First-principles data

At the r2SCAN+rVV10 level, the (11-20) surface of CdIn4As4Se in R3m shows an ionization potential of 5.2 eV.

According to an estimate of Ce³⁺'s light (r2SCAN+U ΔSCF and a learned potential's force constants, scaled to measurement), cubic Ca3NF3 in Pm-3m has an estimated energy of Ce³⁺'s 5d-4f emission of 1.72 eV.

According to rev-vdW-DF2, cubic GeTe in Fm-3m has a net magnetic moment of 0.0 μB per atom.

At the r2SCANh level, AgRhO3 in P-1 (remark: the magnetic order is undecided) shows a net magnetic moment of 0.0 μB per atom.

According to r2SCAN meta-GGA, tetragonal Be2PI in I-42d has a density of 3.68 g/cm³, an energy above competing phases of 111 meV/atom and a cohesive energy of 3.41 eV/atom.

According to r2SCAN+rVV10, InAs in P42/mnm has a net magnetic moment of 0.0 μB per atom.

At the RPBE level, the (10-12) surface of ThCoGaH2 in P63/mmc shows an adsorption energy of whole N2 in RPBE of -0.53 eV.

According to r2SCAN meta-GGA, a (0001)-oriented trigonal Zr6C5As2 surface in P-3m1 has a work function of 5.9 eV.

At the r2SCAN meta-GGA level, the (1 1 1) surface plane of cubic Ca3Pd12Ag intermetallic in Im-3m shows a surface energy of 1.1 J/m².

At the r2SCAN meta-GGA level, the (0 2 1) surface plane of monoclinic CaGa4 intermetallic in C2/m shows a work function of 3.9 eV.

According to HSE06, as a correction to r2SCAN+rVV10, a (0 1 0)-oriented orthorhombic K2SrTeI2 surface in Ibam (against: InP) (remark: from the mean of two faces 0.4 eV apart) has an ionisation energy by HSE06 of 4.84 eV and an electron affinity by HSE06 of 1.28 eV.

At the rev-vdW-DF2 level, monoclinic GeC11F24 in Pc (no spin) shows a formation energy of -1.2 eV per atom.

Experimentally, GaN (P63mc) has a volume of 11.52 Å³/atom (diffraction). At the r2SCANh level, zinc-blende GaN shows a volume of 11 Å³ per atom.

At the r2SCAN meta-GGA level, the (0 0 1) surface plane of orthorhombic scandium zirconium germanide (Sc2ZrGe3) in Pnma shows a work function of 3.6 eV.

According to r2SCAN+rVV10, the (1 1 3) surface plane of tetragonal silver iodide (AgI) in P4/nmm (remark: perhaps lowered by a distortion) has a surface energy of 0.3 J/m².

According to r2SCAN+rVV10, trigonal Sn(SO4)(SeO4) in P-3 has a bulk modulus of 38 GPa.

At the HSE06 hybrid DFT level, trigonal Mg7W3Mo3(OH)2N12 in P3m1 shows a theoretical band gap of 0.9 eV.

According to r2SCAN meta-GGA, the (010) surface of ZnSiP2 in Pna21 has an ionization potential of 5.7 eV.

At the r2SCAN+rVV10 level, hexagonal indium tungsten nitride (In2W2N3) in P-6m2 shows a theoretical band gap of 0.0 eV.

At the HSE06 hybrid DFT level, monoclinic Na2Ba2(O2)3 in C2/m shows a theoretical band gap of 4.0 eV.

According to r2SCAN+rVV10, the (001) surface of Na3Ba2Ir6B6 in I4/mmm (another cut) has a work function of 2.6 eV.

According to r2SCAN+rVV10, monoclinic cadmium zinc beryllium telluride (CdZnBe2Te4) in Pc has a volume of 26 Å³ per atom.

At the r2SCAN meta-GGA level, a (2 1 0)-oriented orthorhombic Mg2TeS surface in Pnma shows a surface energy of 0.4 J/m².

At the r2SCAN meta-GGA level, the (0 1 1) surface plane of orthorhombic scandium aluminum nitride (Sc4AlN3) in Pmmn shows a surface energy of 1.4 J/m².

According to r2SCAN meta-GGA, the (1-10) surface of Na2LiAl13Te20 in P1 has a surface energy of 0.2 J/m².

Experiment gives Ba4Sb2O (I4/mmm) a volume of 33.55 Å³/atom (diffraction). According to r2SCAN meta-GGA, anti-Ruddlesden-Popper Ba4Sb2O in I4/mmm has a volume of 37 Å³ per atom.

According to r2SCAN meta-GGA, the (01-12) surface plane of rhombohedral molybdenum telluride (Mo3Te4) in R-3 has a surface energy of 0.4 J/m².

According to r2SCAN meta-GGA, Ta3W2Ni4 in R-3m has a bulk modulus of 253 GPa.

According to r2SCAN meta-GGA, the (0001) surface plane of rhombohedral bismuth sulfide (Bi2S3) in R-3m has an ionization potential of 6.6 eV.

At the r2SCAN+U level, rhombohedral cobalt manganese oxide (CoMnO2) in R-3m shows a largest atomic moment of 4.22 μB and a magnetisation of 0.00 T.

According to r2SCAN meta-GGA, CaYSc2Si2S2 in Pmmn has a volume of 20 Å³ per atom.

According to r2SCAN+rVV10, monoclinic mercury zinc beryllium telluride (HgZn4BeTe6) in Cm has a formation energy of -0.4 eV per atom.